## monoclinic InAl₅Sb₆ (space group Pm, No. 6)
PBEsol results
calculated widest gap near the Fermi level: 0.988 eV
calculated gap between filled and empty levels: 0.988 eV

## hexagonal AgAlO₂ (space group P6₃/mmc, No. 194), Ru_{Ag} defect, 1 in every 8 substituted
HSE06 results
calculated widest gap near the Fermi level: 0.325 eV
calculated gap between filled and empty levels: 0.069 eV
net spin moment of the cell: 3 μB
largest spin moment on one atom: 1.835 μB
experiment: undoped AgAlO2 (Pna21): band gap = 2.95 eV (powder)

## Sr2LaTaO6 (space group P21/c), Ba substituting for La, 1 in 4
HSE06 results
calculated widest gap near the Fermi level: 4.723 eV
calculated gap between filled and empty levels: 0.345 eV
net spin moment of the cell: 1 μB
largest spin moment on one atom: 0.257 μB

## triclinic V₂O₃F₃ (space group P1, No. 1), Mo_{V} defect (site 1 of 4), 1 in every 12 substituted
HSE03 results
remark: doubtful
calculated widest gap near the Fermi level: 2.506 eV